PBE+D3(BJ) gives WHfSe4 (P-6m2) a volume of 21.9 Å³/atom.
GFN1-xTB (tight binding) predicts that ordered AlP0.5As0.5 (Pmn2_1, No. 31) has a volume of 21.5 Å³/atom.
PBE gives the lanthanum platinum boride LaPt3B (Pm-3m, No. 221) (pressurized to 4 GPa) a volume of 16.9 Å³/atom.
MACE-MPA-0 (machine-learned potential) predicts that the gold silver tin antimonide Au2Ag2SnSb (Pmm2, No. 25) has a volume of 23.6 Å³/atom.
PBE+D3(BJ) gives the manganese chloride MnCl2 (P4_2/nmc, No. 137) (remark: not the ground state) a volume of 25.6 Å³/atom.
PBE+U gives Ba2MnB6O12 (R-3, No. 148) a volume of 12.3 Å³/atom. Experimentally, it has a volume of 11.78 Å³/atom (diffraction).
SevenNet-l3i5+D3(BJ) (machine-learned potential) gives BaMgSTe (R3m, No. 160) a volume of 28.1 Å³/atom.
PBE gives SrCuZnGe2 (I-4m2) (-0.75% biaxial strain in the (001) plane) a volume of 19.6 Å³/atom.
PBE predicts that NaCl-type SnP has a volume of 21.8 Å³/atom.
MACE-MPA-0 (machine-learned potential) predicts that HfSiO4 (F-43m, No. 216) has a volume of 23.4 Å³/atom. In experiments on HfSiO4 (I41/amd), the volume is 10.73 Å³/atom (diffraction).
PET-OMat-S+D3(BJ) (machine-learned potential) predicts that ordered WS1.5Te0.5 (Imm2, No. 44) ([100] axis strained uniaxially by -0.5%) has a volume of 19.5 Å³/atom.
PBEsol+D3(BJ) gives ZnSiN2 (R3m, No. 160) a volume of 10.3 Å³/atom.
SevenNet-l3i5 (machine-learned potential) predicts that ScBi2FeO6 (R3) (+2% biaxial strain in the (0001) plane) has a volume of 13.8 Å³/atom.
rev-vdW-DF2 predicts that 1T-TiTe2 (-2.4% (0001) biaxial strain) has a volume of 25.7 Å³/atom. Experiment gives unstrained TiTe2 (P-3m1) a volume of 26.76 Å³/atom (diffraction).
EAM (force field) gives intermetallic TaWCo6 (P-6m2, No. 187) (+1.5% (11-20) biaxial strain) a volume of 12.3 Å³/atom.
r2SCAN predicts that rocksalt PbSe (Fm-3m, No. 225) has a volume of 29.5 Å³/atom. Measurements on it find a volume of 28.45 Å³/atom (120 K, diffraction).